formula	space group	system	method	remark	atomic volume [Å^3/atom]	expt.
Bi3SbSeTe5	Pm	uniaxially strained by -2.4% along [100]	PET-MAD-S 1.6+D3(BJ) (machine-learned potential)	-	33.1	-
Nb2WMoO8	Pmmm	-	MACE-MPA-0 (machine-learned potential)	doubtful: it relaxed to a cell whose proportions differ from the given one's by over 8%	12.5	-
rock-salt LiBr	Fm-3m	at 1.5 GPa	PET-MAD-S 1.6 (machine-learned potential)	-	19.5	LiBr (Fm-3m) at ambient pressure: volume 20.81 Å³/atom (diffraction)
Cd4SSe2Te	Pmm2	+2% uniaxial strain along [010]	GGA-PBEsol	-	28.9	-
Ti2CSi	R-3m	-	GGA-PBEsol	-	12.8	-
YScNb2O8	P1	-	MACE-MPA-0 (machine-learned potential)	-	12.0	-
Be2Zn2STe3	Cm	+2% (001) biaxial strain	MACE-MPA-0 (machine-learned potential)	-	24.2	-
Li2NiW2O8	P-1	-0.5% biaxial strain in the (010) plane	MACE-MPA-0 (machine-learned potential)	-	11.0	unstrained Li2NiW2O8 (P-1): volume 10.34 Å³/atom (diffraction)
Ba2LaTaO6	R-3	-	MACE-MPA-0+D3(BJ) (machine-learned potential)	-	16.3	-
Bi2Te3	C2/c	-	LAK	doubtful: it relaxed to a cell whose proportions differ from the given one's by over 8%	42.1	Bi2Te3 (R-3m): volume 33.87 Å³/atom (diffraction)
In5P4As	I-4	at 6 GPa	PBE+D3	-	24.4	-
Hg5Se4Te	I-4m2	-	GGA-PBE	-	31.9	-
TaNbO4	Pmmm	uniaxially strained by +0.5% along [010]	PET-OMat-S (machine-learned potential)	-	12.2	-
CsAg3O2	P-3m1	-	GGA-PBE	-	27.7	-
Cu3AgBr4	P-43m	-	PET-OMAD-S+D3(BJ) (machine-learned potential)	-	22.6	-
Ti3SnO8	C2/m	-1.2% (001) biaxial strain	rigid-ion Morse (force field)	-	10.7	-
trigonal Mg3Bi2	-	-	GGA-PBEsol	-	27.5	-
Na2CoGeO4	Pmn21	treated as non-magnetic	WC	-	13.1	Na2CoGeO4 (Pc): volume 13.38 Å³/atom (diffraction)
KRbAu2	Fm-3m	-	GGA-PBE	-	34.8	-
Ge3Si	P-6m2	uniaxially strained by -2% along [0001]	DFT-LDA	-	20.9	-
Na6ZnS4	P63mc	-	PBE+U	-	21.8	-
2H-WSe2	-	-	r2SCAN+rVV10	-	20.7	volume 20.15 Å³/atom (diffraction)
Co3Ag2Cu	P3m1	-	PET-OMat-S (machine-learned potential)	-	13.5	-
In4Se3S	P3m1	-	DFT-LDA	-	27.6	-